DFT results

Crystal & Space group & System & Method & Remark & Result & measured \\
\hline
MgTi3B8 & P6/mmm & - & DFT-r2SCAN & doubtful: it includes the strain energy of another functional's geometry & formation energy -0.8 eV per atom & - \\
NbWMo$_{2}$ & Fm-3m, #225 & - & PET-MAD-S 1.6 (machine-learned potential) & - & formation energy -0.1 eV per atom & - \\
cubic Rb$_{2}$Se & - & under biaxial strain of +2.4% in the (001) plane, other dimensions fixed & GW (G₀W₀@PBE) & - & computed smallest direct gap 3.442 eV & - \\
fcc Al & - & (111) biaxial strain, ε = +1.6% & DFT-PBEsol & - & density of states within about 0.2 eV of the Fermi level 0.397 states/eV per atom; mean Fermi velocity 14.79 10⁵ m/s; Drude plasma energy (mean over directions) 12.46 eV; Drude plasma energy (in the basal plane) 12.62 eV; Drude plasma energy (along c) 12.14 eV; resistivity times mean free path, ρλ (mean over directions) 5.020 10⁻¹⁶ Ω m² & unstrained Al (Fm-3m): plasma energy = 15.1 eV (Drude plasma energy), plasma energy = 14.9 eV, plasma energy = 14.98 eV, product of resistivity and mean free path = 7.6 10⁻¹⁶ Ω m² (single crystal, by Fuchs' model, residual resistivity against thickness) \\
periclase (MgO) & - & - & revPBE+D3(BJ) & - & volume 9 Å³ per atom & volume = 9.33 Å³/atom (diffraction) \\
B2 MgAg & Pm-3m, #221 & under biaxial strain of +4.5% in the (001) plane, other dimensions fixed & DFT-PBEsol & - & mean distance to the nearest neighbour 2.930 Å; shortest distance from Mg to its first shell of neighbours 2.930 Å; longest distance from Mg to its first shell of neighbours 2.930 Å & - \\
CdMgSSe & R3m & - & DFT-PBEsol & - & elastic constant C13 37.91 GPa; elastic constant C33 85.11 GPa; elastic constant C44 13.93 GPa; Poisson's ratio (Hill average) 0.364; longitudinal speed of sound in a polycrystal 4.327 km/s; transverse speed of sound in a polycrystal 2.001 km/s & - \\
YGaN$_{2}$ & P-4m2, #115 & - & PET-OMAD-S (machine-learned potential) & - & lowest optical phonon at the zone centre (negative if imaginary) 159.7 cm⁻¹ & - \\
HfGeN$_{2}$ & P-6m2, #187 & - & PET-OMAD-S (machine-learned potential) & - & lowest optical phonon at the zone centre (negative if imaginary) -132.5 cm⁻¹ & - \\
Ta3NbP4 & C2 & - & PET-OMAD-S (machine-learned potential) & - & shear modulus (Hill average) 105.2 GPa; Young's modulus (Hill average) 267.6 GPa; highest zone-centre vibration of the computed cell 401.6 cm⁻¹; energy of mixing from NbP and TaP in the I41md structure -1.883 meV/atom; Poisson's ratio (Hill average) 0.272; longitudinal speed of sound in a polycrystal 5.742 km/s & - \\
cubic SrF$_{2}$ & Fm-3m, #225 & - & DFT-PBEsol & - & shear modulus (Hill average) 34.44 GPa; Young's modulus (Hill average) 89.40 GPa; elastic constant C11 125.5 GPa; elastic constant C12 47.77 GPa; elastic constant C44 31.77 GPa; highest zone-centre vibration of the computed cell 350.7 cm⁻¹ & shear modulus = 34.91 GPa (fluorite, 295 K, Hill average of single-crystal constants, ultrasonic pulse), Young's modulus = 89.1 GPa (300 K, Hill average of single-crystal elastic constants), C11 = 121.6 GPa (300 K, ultrasonic pulse-echo), C12 = 44.6 GPa (single crystal, 298 K, adiabatic), C44 = 31.28 GPa (fluorite, single crystal, 300 K, ultrasonic) \\
CsCl-type SrCd & - & under +1.12% shear between [001] and [110] & RPBE & doubtful: the differences between the cells may be largely numerical noise or rounding & Drude plasma energy (mean over directions) 4.944 eV; resistivity times mean free path, ρλ (mean over directions) 15.07 10⁻¹⁶ Ω m² & - \\
B19 MoIr & - & - & DFT-PBEsol & - & computed band gap 0.0 eV & band gap = 0 eV (a metal, no gap) \\
β-HgS & F-43m & - & DFT-PBEsol & - & shear modulus (Hill average) 15.85 GPa; Young's modulus (Hill average) 43.72 GPa; elastic constant C11 71.35 GPa; elastic constant C12 54.68 GPa; elastic constant C44 24.34 GPa; highest zone-centre vibration of the computed cell 271.1 cm⁻¹ & C11 = 81.3 GPa (β, 300 K), C12 = 62.2 GPa (β, 300 K), C44 = 26.4 GPa (cubic) \\
GaB$_{2}$P$_{3}$ & I-4m2, #119 & - & DFT-PBE & - & volume 14 Å³ per atom & - \\
AlBP$_{2}$ & R3m, #160 & -2% axial strain in the [11-20] direction & DFT-HSE06 & - & computed smallest direct gap 2.248 eV & - \\